monoclinic TaNbO4 [P21/c] | PET-OMat-S (machine-learned potential) | volume per atom: 12 Å³/atom
cubic RbBi2 [Fd-3m], -1% biaxial strain parallel to (001) | revPBE | volume per atom: 40 Å³/atom
cubic Hg2AuBi [F-43m], at 1.5 GPa | DFT (PBE) | volume per atom: 24 Å³/atom
wurtzite BeTe [P63mc] | DFT (PBEsol) | volume per atom: 22 Å³/atom
orthorhombic C3Si5 [Amm2] | PET-OMAD-S (machine-learned potential) | volume per atom: 12 Å³/atom
rhombohedral Hg2SSe [R-3m] | rVV10 | volume per atom: 24 Å³/atom
rhombohedral Li4AgF5 [R-3m], +1% biaxial strain parallel to (0001) | DFT (PBE) | volume per atom: 10 Å³/atom
orthorhombic GeTe [Ibam] | r2SCAN+rVV10 | volume per atom: 36 Å³/atom; vs experiment: GeTe (Fm-3m): volume = 27.27 Å³/atom (diffraction)
AlTaO4 [Cmc21], +3% uniaxial strain along [001] | DFT (PBE) | volume per atom: 12 Å³/atom; vs experiment: unstrained AlTaO4 (C2/m): volume = 11.73 Å³/atom (diffraction)
tetragonal Sr2HfSnO6 [P4/mmm], at 3 GPa | DFT (LDA) | volume per atom: 13 Å³/atom
cubic Mn6FeNi [Pm-3] | SevenNet-l3i5 (machine-learned potential) | volume per atom: 11 Å³/atom
trigonal GaAlAs2 [P3m1], at 0.5 GPa | GFN1-xTB (tight binding) | volume per atom: 23 Å³/atom
orthorhombic Th2CeO6 [Immm], under uniaxial strain of +0.8% in the [001] direction | MACE-MPA-0 (machine-learned potential) | volume per atom: 14 Å³/atom
orthorhombic HfTi3Si4 [Pmn21], Pmn21 chemical order, 20% hetero-pairs | MACE-MPA-0 (machine-learned potential) | volume per atom: 15 Å³/atom
Ti2TaWCo8 [R3m], +2% biaxial strain in the (0001) plane | DFT (PBE) | volume per atom: 13 Å³/atom
orthorhombic Cd2MnO4 [Fmmm], at 7.5 GPa | MACE-MPA-0 (machine-learned potential) | volume per atom: 11 Å³/atom